First-principles data

formula & space group & system & method & remark & result & experiment \\
\hline
MgAl2O4 & Cmcm & Re substituting for Mg, 1 in 6 & DFT-r2SCAN & doubtful & largest spin moment on one atom 0.621 μB & - \\
CaV4O10 & Pm & - & HSE12s & - & largest spin moment on one atom 0.792 μB & - \\
AgC2N3 & Pnma & tellurium dopant on a silver site (TeAg), 1 out of 8 & DFT-PBEsol & - & largest spin moment on one atom 0.177 μB & - \\
Mn2Fe3Ni3 & P4mm & - & DFT-PBEsol & doubtful: a reported test of magnetic order or of stability may not show what is said of it & largest spin moment on one atom 2.771 μB & - \\
τ-Co20Al3B6 & - & - & DFT-HSE06 & - & largest spin moment on one atom 1.722 μB & ordered moment 0.6 μB (for Co, thermomagnetic measurement) \\
NpOI & P4/nmm & - & HSE06+D3(BJ) & - & largest spin moment on one atom 3.408 μB & - \\
KGdTe2 & R-3m & - & DFT-PBEsol & - & largest spin moment on one atom 6.954 μB & - \\
GdTlSe2 & R-3m & - & LDA+U+SOC & - & largest spin moment on one atom 6.840 μB; largest orbital moment on one atom, in size 0.013 μB & - \\
Rb2ScAgF6 & Fm-3m & neutral vacancy on the rubidium sublattice (VRb), 30-atom host supercell & DFT-r2SCAN & - & largest spin moment on one atom 0.293 μB & - \\
CoO8Cl2 & - & two-dimensional structure & PBEsol+U & - & largest spin moment on one atom 2.763 μB & - \\
Cd6Hg4Zn2SbSe11 & Cm & - & DFT (LDA) & doubtful: the moment doesn't fit the electron count, so bands are partly filled on this k-mesh & largest spin moment on one atom 0.221 μB & - \\
NiTaO4 & I41md & (110) surface, 7.0 Å film & DFT-HSE06 & - & largest spin moment on one atom 1.036 μB & - \\
K2SrCr2O8 & R-3m & neutral vacancy on the oxygen sublattice (VO) (2-fold site), 52-atom host supercell & DFT-r2SCAN & doubtful: differences from other cells or methods may come from unequal k-meshes, smearings or other settings & largest spin moment on one atom 1.368 μB & - \\
Mg2MnO3 & C2/m & - & DFT-r2SCAN & - & largest spin moment on one atom 4.357 μB & - \\
Fe2HfF8 & I-42m & (110) surface, 10.4 Å film & DFT-HSE06 & - & largest spin moment on one atom 3.609 μB & - \\
(110)-oriented Cs2MnCl6 surface & Fm-3m & 7.2 Å thick film & DFT-HSE06 & - & largest spin moment on one atom 3.235 μB & - \\
(010)-oriented TiVO4 surface & P21/m & 3.7 Å thick film & TASK & - & largest spin moment on one atom 1.066 μB & - \\
M-type GdTaO4 & - & - & EV93 & - & largest spin moment on one atom 6.757 μB & - \\
PtAgF4 & Fmmm & rhodium dopant on a platinum site (RhPt), 1 out of 4 & DFT-PBEsol & doubtful & largest spin moment on one atom 1.250 μB & - \\
Li2AgMnCl6 & P1 & - & mBJ & - & largest spin moment on one atom 3.671 μB & - \\
CrMoF6 & R-3 & - & DFT-r2SCAN & - & largest spin moment on one atom 2.631 μB & - \\
Cs2MnZnF6 & Fm-3m & In substituting for Zn, 1 in 4 & r2SCAN+rVV10 & - & largest spin moment on one atom 4.464 μB & - \\
(110)-oriented Ba2TbSbO6 surface & Fm-3m & 6.0 Å thick film & DFT-HSE06 & - & largest spin moment on one atom 5.816 μB & - \\
(11-20)-oriented RbMgCrBr6 surface & P312 & 10.0 Å thick film & r2SCAN+rVV10 & - & largest spin moment on one atom 2.955 μB & - \\
KNdW2O8 & C2/m & - & TM & - & largest spin moment on one atom 2.794 μB & - \\
Tl2ReCl6 & Fm-3m & - & DFT (LDA) & not the ground state & largest spin moment on one atom 2.131 μB & - \\
NiCN2 & Cmcm & - & DFT-r2SCAN & - & largest spin moment on one atom 1.522 μB & - \\
Pt3AgCu8 & - & film with its surfaces parallel to the (001) planes, film thickness ~13 Å, {111}-oriented with respect to the parent cubic axes, Ni in place of the outermost Cu & HISS & doubtful & largest spin moment on one atom 0.982 μB & - \\
FeAsO4 & Pmn21 & - & DFT-r2SCAN & not the ground state & largest spin moment on one atom 4.147 μB & FeAsO4 (P21/c): ordered moment 4.01 μB (for Fe, 4.2 K, time-of-flight neutron powder diffraction) \\
Mg2VI6 & C2/m & - & DFT (LDA) & - & largest spin moment on one atom 2.539 μB & - \\
(10-10)-oriented MnPtF6 surface & R-3 & 4.5 Å thick film & DFT-PBEsol & not the ground state & largest spin moment on one atom 3.091 μB & - \\
α-PbO & - & ruthenium dopant on a lead site (RuPb), 1 out of 16 & DFT-HSE06 & doubtful: differences from other cells or methods may come from unequal k-meshes, smearings or other settings & largest spin moment on one atom 1.385 μB & - \\